Ni2 Sb1 Te1 (space group P-6m2) by r2SCAN meta-GGA => heat of formation -0.20 eV atom⁻¹
CuScAlO4 (space group Cm) by r2SCAN meta-GGA => heat of formation -2.68 eV atom⁻¹
Cl1 Li1 S1 Sr1 (space group P4/mmm) by r2SCAN meta-GGA => mass per unit volume 2.75 g/cm³, cohesive energy 4.06 eV atom⁻¹
ordered Cs0.5Na0.5F (space group Fm-3m) by r2SCAN+rVV10 => mass per unit volume 4.39 g/cm³, ΔE vs. competing phases 313 meV atom⁻¹, cohesive energy 3.56 eV atom⁻¹
AgCuS (space group Cmme) by r2SCAN, averaged at 300 K => ⟨mh*⟩ 0.635 m_e
Ge2 O6 Zr1 (space group P-31m) by r2SCAN+rVV10 => heat of formation -2.51 eV atom⁻¹
Cd1 O6 Sb2 (space group P-31m) by r2SCAN meta-GGA => largest principal effective mass of holes 13.57 m_e, vertical energy spacing from the valence band edge to the next band below 0.32 eV, minimum interband spacing to the next-higher band over near-edge electron states 4.05 eV, minimum VB1–VB2 splitting over states near the VBM 0.05 eV, energy of the lowest opposite-spin conduction state above the conduction band minimum 0.00 eV, splitting between the spin-up and spin-down valence band maxima 0.00 eV
MoAlB MAB phase by r2SCAN+rVV10 => cell volume per atom 11.5 Å3/atom [lab value: volume = 11.61 Å³/atom (diffraction)]
Br1 Cl3 Nb2 O3 (space group Pna21) by an optimally tuned hybrid with spin-orbit coupling => theoretical bandgap 4.71 eV
SnBrF (space group Aem2) by r2SCAN+rVV10 => εs 35.4
CsBeF3 (space group Cmc21) by r2SCAN meta-GGA => cell volume per atom 18.3 Å3/atom [lab value: CsBeF3 (Pnma): volume = 18.54 Å³/atom (diffraction)]
Bi1 Cs1 Pd5 S2 (space group Amm2) by r2SCAN+rVV10 => mass per unit volume 8.14 g/cm³, ΔE vs. competing phases 76 meV atom⁻¹, cohesive energy 4.02 eV atom⁻¹, Fermi-level density of states 0.36 per eV per atom